{"compound": "calcite-type cadmium(II) carbonate", "measured": "bulk modulus = 98 GPa (powder, 295 K, X-ray P-V data to 7.3 GPa)", "method": "DFT (PBEsol)", "bulk modulus K [GPa]": 103}
{"compound": "face-centered cubic gold", "system": "external pressure of 3 GPa", "measured": "Au (fcc, Fm-3m) at ambient pressure: bulk modulus = 167 GPa (ultrasonic)", "method": "DFT (PBEsol)", "bulk modulus K [GPa]": 194}
{"compound": "B2 CdSc", "method": "r2SCAN meta-GGA", "bulk modulus K [GPa]": 73}
{"compound": "VTaN2", "space_group": "Imm2", "method": "DFT (PBEsol)", "bulk modulus K [GPa]": 355}
{"compound": "TaNbRu2", "space_group": "P4/mmm", "method": "MACE-MPA-0 (machine-learned potential)", "bulk modulus K [GPa]": 202}
{"compound": "TaMoC2", "space_group": "P-3m1", "method": "PET-OMat-S (machine-learned potential)", "bulk modulus K [GPa]": 295}
{"compound": "rutile germanium(IV) oxide", "system": "Pnnm starting model", "measured": "bulk modulus = 250 GPa (rutile type)", "method": "DFT (PBEsol)", "bulk modulus K [GPa]": 229}
{"compound": "AlCuCoNb", "space_group": "P4mm", "method": "MACE-MPA-0 (machine-learned potential)", "bulk modulus K [GPa]": 162}
{"compound": "BeCl2", "space_group": "P3121", "method": "PET-OMAD-S (machine-learned potential)", "bulk modulus K [GPa]": 22}
{"compound": "ZnMgSSe", "space_group": "R3m", "method": "DFT (PBEsol)", "bulk modulus K [GPa]": 60}
{"compound": "Ru3Rh", "space_group": "P-6m2", "method": "DFT (PBEsol)", "bulk modulus K [GPa]": 333}
{"compound": "CsCl-type InPd", "method": "DFT-LDA", "bulk modulus K [GPa]": 150}
{"compound": "KCs3Br4", "space_group": "Pm-3m", "method": "DFT (PBEsol)", "bulk modulus K [GPa]": 13}
{"compound": "Ti4CN3", "space_group": "Pm-3m", "method": "DFT (PBEsol)", "bulk modulus K [GPa]": 293}
{"compound": "B2 AgCd", "system": "fixed MgAg cell", "method": "LAK", "bulk modulus K [GPa]": 99}
{"compound": "MoW2C3", "space_group": "P-6m2", "method": "DFT (PBEsol)", "bulk modulus K [GPa]": 397}
{"compound": "GaBP2", "space_group": "R3m", "system": "biaxial ε∥ = +2%, (0001) plane", "method": "PBE+D3(BJ)", "bulk modulus K [GPa]": 94}
{"compound": "AgInTe2", "space_group": "I-42d", "measured": "bulk modulus = 34.01 GPa (powder)", "method": "DFT (PBEsol)", "bulk modulus K [GPa]": 44}
{"compound": "fluorite-type Ga2Pt", "method": "DFT (PBEsol)", "bulk modulus K [GPa]": 129}
{"compound": "Heusler SnAg2Li", "method": "DFT (PBEsol)", "bulk modulus K [GPa]": 75}
{"compound": "LiRuAl2", "space_group": "Fm-3m", "method": "DFT (PBEsol)", "bulk modulus K [GPa]": 132}
{"compound": "Ti3NbN4", "space_group": "Cmmm", "method": "DFT (PBEsol)", "bulk modulus K [GPa]": 309}
{"compound": "rhombohedral tetraaluminium tricarbide", "system": "external pressure of 8 GPa", "measured": "Al4C3 (R-3m) at ambient pressure: bulk modulus = 233 GPa", "method": "DFT (PBEsol)", "bulk modulus K [GPa]": 196}
{"compound": "Al2MoTi3N2", "space_group": "P3m1", "method": "MACE-MPA-0 (machine-learned potential)", "bulk modulus K [GPa]": 178}
{"compound": "full-Heusler Ga2IrLi", "system": "external pressure of 6 GPa", "method": "PET-OMAD-S (machine-learned potential)", "bulk modulus K [GPa]": 156}
{"compound": "Al2SbP", "space_group": "R-3m", "method": "DFT (PBEsol)", "bulk modulus K [GPa]": 83}
{"compound": "IrLaSi3", "space_group": "I4mm", "method": "DFT (PBEsol)", "bulk modulus K [GPa]": 134}
{"compound": "B3NP2", "space_group": "Imm2", "method": "PET-OMat-S (machine-learned potential)", "bulk modulus K [GPa]": 191}
{"compound": "Cs4ICl3", "space_group": "Im-3m", "method": "DFT (PBE)", "bulk modulus K [GPa]": 18}
{"compound": "Ga2AlSbAs2", "space_group": "I-4m2", "method": "DFT (PBEsol)", "bulk modulus K [GPa]": 63}
{"compound": "LaZn", "space_group": "Pm-3m", "system": "fixed MgLa cell", "method": "r2SCAN meta-GGA", "bulk modulus K [GPa]": 23}
{"compound": "rock-salt MgS", "space_group": "Fm-3m", "system": "+3% uniaxial strain along [001]", "measured": "MgS (Fm-3m): bulk modulus = 78.9 GPa (powder, high-pressure equation of state)", "method": "DFT (PBEsol)", "bulk modulus K [GPa]": 72}